Simulation summary

B1 Re2 W1 (Pnma, No. 62) (spin polarisation off) was studied in DFT-r2SCAN, where its E_form equals -0.24 eV per atom.

Within DFT-r2SCAN, In2 Mn3 O12 Te1 (C2, No. 5) is found to have an E_form of -1.79 eV per atom.

Fe3 Ir1 (R3̄m, No. 166) was studied in DFT-r2SCAN, where its E_form equals -0.11 eV per atom.

Ba2 S6 Th1 (P4₂/nmc, No. 137) was studied in DFT-PBE, where its E_form equals -1.68 eV per atom.

Br5 Cl1 Rb2 Sn1 (I4mm, No. 107) was studied in vdW-DF3-opt2, where its E_form equals -1.31 eV per atom.

Hf2 N4 Ti1 (Fd3̄m, No. 227) was studied in r²SCAN+rVV10, where its E_form equals -1.77 eV per atom.

In experiments on FeCl2·2H2O (C2/m), the formation enthalpy is -953.1 kJ/mol for FeCl2(H2O)2 (298 K). Within r²SCAN+U+rVV10, FeCl2·2H2O (C2/m) is found to have an E_form of -1.16 eV per atom.

C1 Ga1 Na1 (P4/nmm, No. 129) was studied in DFT-r2SCAN, where its E_form equals 0.51 eV per atom.

F1 N3 O2 S1 (Cc, No. 9) was studied in r²SCAN+D4, where its E_form equals -0.49 eV per atom.

Ag1 F6 Ni2 (P2₁/c, No. 14) was studied in DFT-r2SCAN, where its E_form equals -1.92 eV per atom.

Within r²SCAN+U, La2 O6 V1 Zn1 (P2₁/c, No. 14) is found to have an E_form of -3.07 eV per atom.

Tl3TaS4 (I-43m) was studied in DFT-PBE, where its E_form equals -0.70 eV per atom.

Ir1 Mn2 Pd1 (P4/mmm, No. 123) was studied in DFT-PBE, where its E_form equals -0.26 eV per atom.

FeCuAl2 (Fm-3m) was studied in DFT-r2SCAN, where its E_form equals -0.23 eV per atom.

As measured, F2 Pb1 (orthorhombic, Pnma) has a formation enthalpy of -677 kJ/mol (298 K). F2 Pb1 (P6₃/mmc, No. 194) was studied in DFT-PBE, where its E_form equals -2.22 eV per atom.

Nb4Co7Ga2Ge2 (Fmm2) was studied in DFT-r2SCAN, where its E_form equals -0.30 eV per atom.

Ca2 Ge1 Mn1 O6 (P2₁/c, No. 14) was studied in r²SCAN+U, where its E_form equals -2.55 eV per atom.

Within DFT-r2SCAN, As1 O5 V1 (Cc, No. 9) is found to have an E_form of -1.85 eV per atom.

Within DFT-r2SCAN, Ba1 Ga1 Ge1 H1 (P3m1, No. 156) is found to have an E_form of -0.62 eV per atom.

Within r²SCAN+U, Co1 La1 O4 Sr1 (C2/m, No. 12) is found to have an E_form of -2.72 eV per atom.

Within DFT-r2SCAN, Ag1 K1 O2 (C2/m, No. 12) is found to have an E_form of -0.77 eV per atom.

Co1 Fe3 O6 (R32, No. 155) was studied in DFT-r2SCAN, where its E_form equals -1.56 eV per atom.

Experiment gives Li1 Ni1 O2 (R-3m) a formation enthalpy of -593.2 kJ/mol (powder, 298 K, high-temperature oxide melt drop solution calorimetry). Li1 Ni1 O2 (P2₁/c, No. 14) was studied in r²SCAN+rVV10, where its E_form equals -1.59 eV per atom.

Within DFT-r2SCAN, LaMnNi3Cu (P63/mmc) is found to have an E_form of -0.20 eV per atom.